O3-type NaCrS2: calculated and measured properties

Volume: calculated: r2SCAN+rVV10 17.62 Å³/atom; vdW-DF-cx 17.68 Å³/atom; SevenNet-l3i5 (machine-learned potential) 18.1 Å³/atom; PW91 18.06 Å³/atom; LDA 16.73 Å³/atom; MACE-MPA-0 (machine-learned potential) 18.24 Å³/atom; PBEsol 17.37 Å³/atom; SevenNet-0 (machine-learned potential) 18.14 Å³/atom; r2SCAN 17.86 Å³/atom; PBE 18.07 Å³/atom; PET-OMat-S (machine-learned potential) 18.08 Å³/atom | lab: 17.67 Å³/atom (4 K, diffraction)
Lattice constant a: calculated: r2SCAN 3.574 Å; PBEsol 3.538 Å; PBE 3.588 Å | lab: 3.55 Å (caswellsilverite)
Density: calculated: r2SCAN 3.23 g/cm³; r2SCAN+rVV10 3.28 g/cm³; PBEsol 3.324 g/cm³; PBE 3.21 g/cm³ | lab: 3.3 g/cm³ (caswellsilverite, calculated from cell, X-ray)
Lattice constant c: calculated: PBEsol 19.24 Å; r2SCAN 19.28 Å; PBE 19.45 Å | lab: 19.5 Å (caswellsilverite); 19.35 Å (caswellsilverite)
Curie-Weiss temperature: calculated: r2SCAN 147 K | lab: 37 K; 30 K